First-principles data

- CoPtSi$_{2}$ (Pm): PET-OMat-S (machine-learned potential) shear modulus (Hill average) 83.39 GPa, Young's modulus (Hill average) 217.2 GPa, Poisson's ratio (Hill average) 0.302, longitudinal speed of sound in a polycrystal 5.556 km/s, transverse speed of sound in a polycrystal 2.959 km/s, elastic Debye temperature 413.1 K
- HfZr2NbO8 (Pmm2): PET-OMat-S (machine-learned potential) shear modulus (Hill average) 41.42 GPa, Young's modulus (Hill average) 114.8 GPa
- NbW$_{3}$Ge$_{2}$Si$_{6}$ (Cm): PET-MAD-S 1.6 (machine-learned potential) shear modulus (Hill average) 159.0 GPa, Young's modulus (Hill average) 368.7 GPa
- RbGeI3 (Pm-3m): DFT (r2SCAN) shear modulus (Hill average) 11.99 GPa, Young's modulus (Hill average) 30.06 GPa, elastic constant C11 46.18 GPa, elastic constant C12 7.37 GPa, elastic constant C44 8.60 GPa
- Cd$_{3}$S$_{2}$Se (P$\bar{3}$m1): MACE-MPA-0 (machine-learned potential) shear modulus (Hill average) 28.50 GPa, Young's modulus (Hill average) 74.67 GPa, elastic constant C11 101.8 GPa, elastic constant C12 46.28 GPa, elastic constant C13 47.63 GPa, elastic constant C33 103.1 GPa
- CoAl$_{5}$ (R$\bar{3}$c): PET-OMat-S (machine-learned potential) shear modulus (Hill average) 22.44 GPa, Young's modulus (Hill average) 63.26 GPa, elastic constant C11 161.7 GPa, elastic constant C12 95.59 GPa, elastic constant C13 98.97 GPa, elastic constant C33 141.0 GPa
- Ag$_{3}$AuCu$_{2}$Sn$_{2}$ (Amm2): PET-OMat-S (machine-learned potential) shear modulus (Hill average) 18.17 GPa, Young's modulus (Hill average) 50.81 GPa, Poisson's ratio (Hill average) 0.398, longitudinal speed of sound in a polycrystal 3.241 km/s, transverse speed of sound in a polycrystal 1.334 km/s, elastic Debye temperature 171.5 K
- InGaSb$_{2}$ (P3m1): PET-MAD-S 1.6 (machine-learned potential) shear modulus (Hill average) 24.47 GPa, Young's modulus (Hill average) 62.02 GPa, elastic constant C11 79.36 GPa, elastic constant C12 30.14 GPa, elastic constant C13 21.40 GPa, elastic constant C33 95.58 GPa
- Pb2SbBr (P3m1), on the lattice of Pb2SbI: PET-MAD-S 1.6 (machine-learned potential) shear modulus (Hill average) 4.09 GPa, Young's modulus (Hill average) 10.58 GPa, elastic constant C11 26.73 GPa, elastic constant C12 9.84 GPa, elastic constant C13 4.70 GPa, elastic constant C33 6.21 GPa
- Hf$_{3}$Ti$_{5}$N$_{8}$ (P$\bar{4}$m2): SevenNet-l3i5 (machine-learned potential) shear modulus (Hill average) 130.7 GPa, Young's modulus (Hill average) 336.2 GPa, energy relative to the Pmmm order -3.874 meV/atom, Poisson's ratio (Hill average) 0.286, longitudinal speed of sound in a polycrystal 7.059 km/s, transverse speed of sound in a polycrystal 3.861 km/s
- Y$_{4}$Pd$_{4}$InBi (P4/m): PET-OMAD-S (machine-learned potential) shear modulus (Hill average) 32.64 GPa, Young's modulus (Hill average) 86.87 GPa, elastic constant C11 126.5 GPa, elastic constant C12 65.93 GPa, elastic constant C13 68.77 GPa, elastic constant C33 110.9 GPa
- YMn₂Al₃ (P6/mmm, #191): PET-OMat-S (machine-learned potential) shear modulus (Hill average) 53.69 GPa, Young's modulus (Hill average) 136.3 GPa, elastic constant C11 161.9 GPa, elastic constant C12 58.67 GPa, elastic constant C13 67.95 GPa, elastic constant C33 177.4 GPa
- Pb4SnTe5 (I4/mmm): GFN1-xTB (tight binding) shear modulus (Hill average) 50.26 GPa, Young's modulus (Hill average) 128.6 GPa, elastic constant C11 169.6 GPa, elastic constant C12 140.2 GPa, elastic constant C13 -17.34 GPa, elastic constant C33 324.3 GPa
- α-stannous sulfide (Pnma): rVV10 shear modulus (Hill average) 18.19 GPa, Young's modulus (Hill average) 45.87 GPa [experimental value: shear modulus 23.11 GPa (polycrystal, 97% dense, ultrasonic speeds), Young's modulus 39.6 GPa (ultrasonic pulse echo)]
- yttrium orthotantalate (Cmmm): MACE-MPA-0 (machine-learned potential) shear modulus (Hill average) 75.10 GPa, Young's modulus (Hill average) 196.5 GPa, Poisson's ratio (Hill average) 0.308, longitudinal speed of sound in a polycrystal 6.314 km/s, transverse speed of sound in a polycrystal 3.324 km/s, elastic Debye temperature 463.6 K [experimental value: YTaO4 (P2/c): Young's modulus 182 GPa (film, nanoindentation)]
- GaVO4 (Cmmm): PET-OMat-S (machine-learned potential) shear modulus (Hill average) 100.2 GPa, Young's modulus (Hill average) 252.0 GPa
- SnGeO4 (I41/a): PET-MAD-S 1.6 (machine-learned potential) shear modulus (Hill average) 58.94 GPa, Young's modulus (Hill average) 161.0 GPa, elastic constant C11 397.3 GPa, elastic constant C12 183.2 GPa, elastic constant C13 127.7 GPa, elastic constant C33 225.8 GPa
- Sn$_{3}$Ge$_{3}$As$_{8}$ (R3): DFT (PBE) shear modulus (Hill average) 14.82 GPa, Young's modulus (Hill average) 39.03 GPa, elastic constant C11 59.51 GPa, elastic constant C12 20.49 GPa, elastic constant C13 20.97 GPa, elastic constant C33 77.88 GPa
- bismuth sulphide (R$\bar{3}$m): PBE+D3(BJ) shear modulus (Hill average) 24.20 GPa, Young's modulus (Hill average) 59.94 GPa, elastic constant C11 95.35 GPa, elastic constant C12 27.06 GPa, elastic constant C13 21.93 GPa [experimental value: Bi2S3 (Pnma): Young's modulus 41.5 GPa]
- rock-salt ScN (Fm-3m): DFT (r2SCAN) shear modulus (Hill average) 168.4 GPa, Young's modulus (Hill average) 400.2 GPa, elastic constant C11 419.5 GPa, elastic constant C12 110.9 GPa, elastic constant C44 178.6 GPa
- copper zinc silicon selenide (I$\bar{4}$): DFT (r2SCAN) shear modulus (Hill average) 31.83 GPa, Young's modulus (Hill average) 83.12 GPa, elastic constant C11 98.51 GPa, elastic constant C12 56.00 GPa, elastic constant C13 58.81 GPa
- AgAuI$_{2}$ (P3m1): PET-OMAD-S (machine-learned potential) shear modulus (Hill average) 5.80 GPa, Young's modulus (Hill average) 16.58 GPa, elastic constant C11 48.22 GPa, elastic constant C12 37.05 GPa, elastic constant C13 33.60 GPa, elastic constant C33 52.40 GPa
- rock-salt lithium bromide (Fm$\bar{3}$m): PBE+D3(BJ) shear modulus (Hill average) 23.76 GPa, Young's modulus (Hill average) 57.24 GPa, elastic constant C11 66.27 GPa, elastic constant C12 15.32 GPa, elastic constant C44 22.67 GPa [experimental value: shear modulus 14.7 GPa (rock salt, 300 K, Hill average of single-crystal elastic constants, ultrasonic pulse), Young's modulus 37.67 GPa (NaCl structure, polycrystal, 298 K, Voigt-Reuss-Hill average of single-crystal constants, from single-crystal elastic constants), C11 39.4 GPa (300 K), C12 18.8 GPa (single crystal, 298 K), C44 19.1 GPa (rock salt, single crystal)]
- Zn$_{3}$SeTe$_{2}$ (P3m1): Stillinger-Weber (force field) shear modulus (Hill average) 28.29 GPa, Young's modulus (Hill average) 74.74 GPa, elastic constant C11 114.7 GPa, elastic constant C12 54.27 GPa, elastic constant C13 45.35 GPa, elastic constant C33 107.5 GPa
- CaTlScN$_{2}$ (R3m): PET-OMat-S (machine-learned potential) shear modulus (Hill average) 55.29 GPa, Young's modulus (Hill average) 134.9 GPa, Poisson's ratio (Hill average) 0.220, longitudinal speed of sound in a polycrystal 4.882 km/s, transverse speed of sound in a polycrystal 2.925 km/s, elastic Debye temperature 379.9 K
- Zn4TeSe3 (P-43m): MACE-MPA-0 (machine-learned potential) shear modulus (Hill average) 23.65 GPa, Young's modulus (Hill average) 61.72 GPa, elastic constant C11 72.01 GPa, elastic constant C12 43.05 GPa, elastic constant C44 32.86 GPa, Poisson's ratio (Hill average) 0.305
- MgZn$_{5}$O$_{6}$ (R3): rigid-ion Morse (force field) shear modulus (Hill average) 37.43 GPa, Young's modulus (Hill average) 103.4 GPa, elastic constant C11 205.3 GPa, elastic constant C12 135.5 GPa, elastic constant C13 117.7 GPa, elastic constant C33 166.4 GPa
- Ba$_{2}$TiWO$_{6}$ (P4/mmm): SevenNet-l3i5 (machine-learned potential) shear modulus (Hill average) 70.58 GPa, Young's modulus (Hill average) 183.9 GPa, elastic constant C11 248.6 GPa, elastic constant C12 115.6 GPa, elastic constant C13 102.5 GPa, elastic constant C33 262.4 GPa
- GaAlAsSb (P3m1): AM05 shear modulus (Hill average) 35.23 GPa, Young's modulus (Hill average) 88.39 GPa, elastic constant C11 112.6 GPa, elastic constant C12 39.02 GPa, elastic constant C13 27.38 GPa
- InGa$_{2}$PBi$_{2}$ (I$\bar{4}$m2): PET-MAD-S 1.6 (machine-learned potential) shear modulus (Hill average) 22.31 GPa, Young's modulus (Hill average) 57.51 GPa, elastic constant C11 73.92 GPa, elastic constant C12 27.32 GPa, elastic constant C13 34.73 GPa, elastic constant C33 66.99 GPa
- disodium selenide (P6$_{3}$/mmc), P = 0.5 GPa: DFT (PBE) shear modulus (Hill average) 7.84 GPa, Young's modulus (Hill average) 21.45 GPa, elastic constant C11 46.54 GPa, elastic constant C12 41.13 GPa, elastic constant C13 14.37 GPa
- AuCu3Sn4 (P-6m2): PET-OMAD-S (machine-learned potential) shear modulus (Hill average) 33.14 GPa, Young's modulus (Hill average) 87.94 GPa, elastic constant C11 117.7 GPa, elastic constant C12 72.81 GPa, elastic constant C13 57.79 GPa, elastic constant C33 151.4 GPa